With r2SCAN+rVV10, we obtain for niobium (Nb) a volume of 17.9 Å³/atom. When Nb (Im-3m) is measured, the volume is 17.98 Å³/atom (diffraction).